crystal, symmetry, system, theory, remark, result, measured
CdHg₂Te₃, "I4̄m2, #119", "(100) slab, 4.6 Å film", HSE, -, ionization energy 5.6 eV, -
LaYGa₂Al₂, "P3̄m1, #164", "(112̄0) slab, 8.6 Å film", r2SCAN+SOC, -, WF 4.0 eV, -
Zr₂AlN, "P6₃/mmc, #194", -, r²SCAN, -, average DOS within approximately ±0.4 eV of the Fermi level 0.371 states/eV per atom, -
Fe6Co4PdNi, P2/m, "neutral Co vacancy (site 2 of 2), 24-atom cell, from the pure elements", GGA-PBEsol, -, defect formation energy 1.7 eV, -
TiTaCo₂Al₄, "Pmm2, #25", "neutral missing Ti atom, 32-atom cell", HSE, -, average DOS within approximately ±0.4 eV of the Fermi level 0.391 states/eV per atom, -
Co₄Ni, "C2/m, #12", "(100) slab, 10.6 Å film", PBEsol+SOC, -, surface formation energy 2.8 J/m^2, -
BaCuAs, "I4₁md, #109", -, r2SCAN+SOC, doubtful: it includes the strain energy of another functional's geometry, formation enthalpy -0.9 eV per atom, -
beta-ZnP₂, "P2₁/c, #14", "Au-for-Zn substitution (site 2 of 2), 1 in 16", HSE, -, calculated largest spacing between adjacent energy levels near the Fermi level 1.291 eV; calculated electronic gap between occupied and empty levels 0.000 eV, "undoped ZnP2 (beta, monoclinic, P21/c): band gap = 1.6 eV (exciton optical spectroscopy)"
Ti₈CO₄, "P4̄m2, #115", -, MS-PBEl, -, average DOS within approximately ±0.4 eV of the Fermi level 0.626 states/eV per atom, -
Ba₂GeBi₅, "I4mm, #107", -, optB88-vdW, -, average DOS within approximately ±0.4 eV of the Fermi level 0.522 states/eV per atom, -
pseudobrookite MgTi₂O₅, -, "W-for-Mg substitution, 1 in 6", r2SCAN+D3(BJ)-ATM, -, net spin magnetisation per cell 4 μB, -
ordered InTe₀.₇₅S₀.₂₅, "Pm, #6", -, PET-MAD-S 1.6+D3(BJ) (machine-learned potential), doubtful: it relaxed to a cell whose proportions differ from the given one's by over 8%, atomic volume 29 Å3/atom, -
Hf₂TiS₅Se, "Cm, #8", "2D sheet, 1 layer", r2SCAN+D3(BJ), -, electron affinity χ 5.5 eV, -
ordered Ta₀.₇₅Nb₀.₂₅, "P4/mmm, #123", -, GGA-PBEsol, -, average DOS within approximately ±0.4 eV of the Fermi level 1.311 states/eV per atom, -
Cs₂KMoBr₆, "Fm3̄m, #225", -, HSE, -, formation enthalpy -1.6 eV per atom, -
MnFe₃Ni, "I4mm, #107", "(110) slab, 7.9 Å film", r²SCAN, -, total magnetic moment per atom 2.7 μB/atom, -
hexagonal ZrO, "P6̄2m, #189", "Cu-for-Zr substitution (6-fold site), 1 in 18", HISS, -, average DOS within approximately ±0.4 eV of the Fermi level 0.183 states/eV per atom, -
FrRb₂TaTe₄, "I4̄2m, #121", -, GGA-PBEsol, -, hole effective mass (harmonic mean over directions) 0.809 m_0; C11 25.74 GPa; C12 4.25 GPa; C13 3.99 GPa; C33 26.73 GPa, -
La₂RuRh₃Si₂P₂, "C2, #5", -, PBEsol+DMFT, -, largest persistent d-electron local moment in the paramagnet 0.103 μB; maximum equal-time d-shell moment 1.453 μB; m*/m_band 1.090, -
SnGe₂C, "P6̄m2, #187", "neutral missing Sn atom, 32-atom cell, from the pure elements", SevenNet-l3i5 (machine-learned potential), -, defect formation energy 3.3 eV, -
Fe5Pt2PdNi2, Pmmm, "(110) surface, 4.3 Å film", r²SCAN, -, average DOS within approximately ±0.2 eV of the Fermi level 0.714 states/eV per atom; spin polarisation in the vicinity of the Fermi level -71.24 %; largest on-site spin moment 3.234 μB, -
MoO₂, "Fm3̄m, #225", "P-for-O substitution, 1 in 32", vdW-DF2, doubtful: it includes the strain energy of another functional's geometry, substitution energy E_sub 6.3 eV, -
ZnInPS, "R3m, #160", "Cd-for-Zn substitution, 1 in 7", r²SCAN, -, lattice parameter a 4.052 Å; c-axis lattice parameter 19.65 Å; average distance from the dopant site to its 4 nearest neighbors 2.592 Å; atomic volume change ΔΩ/Ω_0 1.496 %, -
La₂ScTaO₇, "Imma, #74", "Sn-for-Sc substitution, 1 in 4", r²SCAN, -, lattice parameter a 7.516 Å; length of lattice vector b 7.604 Å; c-axis lattice parameter 10.66 Å; average distance from the dopant site to its 6 nearest neighbors 2.088 Å; atomic volume change ΔΩ/Ω_0 0.198 %, -
orthorhombic LaTiO₃, -, "Sr-for-La substitution, 1 in 8", PBEsol+DMFT, -, largest persistent d-electron local moment in the paramagnet 0.388 μB; maximum equal-time d-shell moment 1.340 μB, -
VCu₂, "I4/mmm, #139", "(110) slab, 8.8 Å film", HSE, -, WF 4.1 eV, -
HfMoN₂, "P6̄m2, #187", -, SCAN, doubtful: it includes the strain energy of another functional's geometry, formation enthalpy -1.1 eV per atom, -
Ta₅RhPt₄, "P4/mmm, #123", "(110) slab, 7.9 Å film", r²SCAN, -, mean NN distance 2.741 Å; film thickness t from the outermost nuclear positions 6.044 Å; minimum interatomic distance 2.656 Å, -
Li₂Ba₂ZrS₅, "C2/m, #12", "(010) slab, 6.0 Å film", HSE, -, surface formation energy 0.7 J/m^2, -
Cu₂Sn₃, "P6₃/mmc, #194", "(0001) slab, 6.3 Å film", r²SCAN, -, average DOS within approximately ±0.2 eV of the Fermi level 0.600 states/eV per atom, -
rock-salt SrTe, Fm-3m, -, HSE06@PBE, -, calculated band gap E_g 2.4 eV, smallest direct gap = 3.6 eV (optical spectroscopy)
ordered CdS₀.₇₅Se₀.₂₅, "R3m, #160", "Hg-for-Cd substitution (site 1 of 8), 1 in 24", r2SCAN+SOC, doubtful: it includes the strain energy of another functional's geometry, substitution energy E_sub 1.2 eV, -